Simulation summary

## PbSiC₂ (space group P3m1, trigonal)
PBE results
remark: without LO-TO splitting
highest Γ-point phonon frequency: 775 cm^-1

## Cu2HgSiTe4 (space group I-4)
PET-MAD-S 1.6 (machine-learned potential) results
bulk modulus B0: 53 GPa

## half-Heusler ZrCoBi, -0.5% [001] uniaxial strain
PBEsol results
remark: without LO-TO splitting
highest Γ-point phonon frequency: 225 cm^-1

## HfNbO₄ (space group I4₁/a, tetragonal)
PBEsol results
remark: doubtful: it includes the strain energy of another functional's geometry
E − E(R-3m): -4.54 meV/atom

## reidite (ZrSiO4) (space group I41/a), -0.5% biaxial strain in the (001) plane
rigid-ion Morse (force field) results
V/N: 9.9 Å^3/atom
lab value: unstrained ZrSiO4 (I41/a): volume = 10.09 Å³/atom (diffraction)

## In₃GaSb₄ (space group P-43m, cubic)
PBE results
remark: doubtful
Vickers hardness (empirical model): 2.240 GPa
aggregate compressional wave velocity VP: 3.291 km s⁻¹
polycrystalline shear wave velocity: 1.662 km s⁻¹
Debye temperature (elastic): 169.9 K

## Ti₄Ni₄GeSi₃ (space group Pm, monoclinic)
PBEsol results
V/N: 13.0 Å^3/atom

## WNbO4 (space group P-421m)
PET-OMat-S (machine-learned potential) results
remark: doubtful: it relaxed to a cell whose proportions differ from the given one's by over 8%
frequency of the lowest Γ-point optical mode (negative values denote imaginary frequencies): 112.0 cm^-1

## CsInTe₃ (space group P2₁/c, monoclinic)
PET-OMat-S+D3(BJ) (machine-learned potential) results
V/N: 40.6 Å^3/atom

## Ni3Si (space group Pm-3m)
r2SCAN results
remark: doubtful
density of states within about 0.2 eV of the Fermi energy: 0.460 states/eV per atom

## WMo2Si6 (space group C222)
SCAN results
remark: doubtful: the gap is so narrow that the bands may be crossed or inverted
calculated band gap Eg: 0.13 eV

## ScNbMo₂ (space group P2/m, monoclinic)
PBE results
density of states within about 0.2 eV of the Fermi energy: 0.986 states/eV per atom
average Fermi velocity: 4.080 10⁵ m/s